First-principles data

Task: estimate the SevenNet-0 (machine-learned potential) result for ordered PtGe0.4Si0.6 (P4/mmm, no. 123) (remark: doubtful: it relaxed to a cell whose proportions differ from the given one's by over 8%).
Answer: average volume per atom 16 Å3/atom

Task: estimate the PW91 result for LiSr3TaO6 (R-3c, no. 167).
Answer: average volume per atom 14 Å3/atom

Task: estimate the DFT (PBE) result for TiMoAl6 (P4/mmm).
Answer: average volume per atom 15 Å3/atom

As measured, BAs (F-43m) has a volume of 13.63 Å³/atom (diffraction).
Q: What does GFN1-xTB (tight binding) give for cubic boron monoarsenide?
A: The average volume per atom is 13 Å3/atom.

Q: What does PET-OMAD-S (machine-learned potential) give for PtNiSi2 (Pmc2_1, no. 26) (-3% uniaxial strain along [001])?
A: The average volume per atom is 13 Å3/atom.

Q: What does SevenNet-l3i5+D3(BJ) (machine-learned potential) give for Sc5YN6 (P2/m, no. 10)?
A: The average volume per atom is 12 Å3/atom.

In the lab, CuCl (P63mc) shows a volume of 21.25 Å³/atom (diffraction).
Task: estimate the PBE+D3(BJ) result for CuCl (copper monochloride) (I4_1/amd, no. 141).
Answer: average volume per atom 20 Å3/atom

When TiCu (P4/mmm) is measured, the volume is 14.08 Å³/atom (diffraction).
Q: What does MACE-MPA-0 (machine-learned potential) give for CsCl-type TiCu (started as P4/mmm)?
A: The average volume per atom is 15 Å3/atom.

Q: What does DFT (PBEsol) give for CaMgCuO3 (Imm2) (at 4 GPa)?
A: The average volume per atom is 11 Å3/atom.

Q: What does PBE+D3(BJ) give for W2Re2Se7Te (Pm, no. 6)?
A: The average volume per atom is 20 Å3/atom.

Q: What does DFT (PBEsol) give for VTaGe4 (Pmc2_1, no. 26) (-1% uniaxial strain along [001])?
A: The average volume per atom is 16 Å3/atom.

Task: estimate the DFT (PBEsol) result for Mg2PtPb (P63/mmc) (at 1 GPa).
Answer: average volume per atom 20 Å3/atom

In experiments on unstrained CdTe (F-43m), the volume is 34.01 Å³/atom (diffraction).
Task: estimate the Stillinger-Weber (force field) result for zinc-blende CdTe (F-43m) (-1% uniaxial strain along [001]).
Answer: average volume per atom 34 Å3/atom

Q: What does CHGNet 0.3.0 (machine-learned potential) give for Pb2SrIrO6 (Fm-3m) (at 6 GPa)?
A: The average volume per atom is 15 Å3/atom.

Q: What does DFT (PBEsol) give for ordered Ga0.75Al0.25N (P-43m, no. 215) (-1% uniaxial strain along [111])?
A: The average volume per atom is 11 Å3/atom.

Q: What does SevenNet-0 (machine-learned potential) give for CoPtNi2Si4 (Pm, no. 6) (+1.2% biaxial strain in the (001) plane)?
A: The average volume per atom is 13 Å3/atom.